Benchmark for C10H8FNO2S (P-1)

Volume. Calculations give 10.33 Å³/atom with SevenNet-0+D3(BJ) (machine-learned potential), 10.05 Å³/atom with r2SCAN+rVV10, 10.21 Å³/atom with rVV10, 10.17 Å³/atom with r2SCAN+D3(BJ) and 10.38 Å³/atom with HSE06+D3. In the lab it is 10.51 Å³/atom (113 K, diffraction).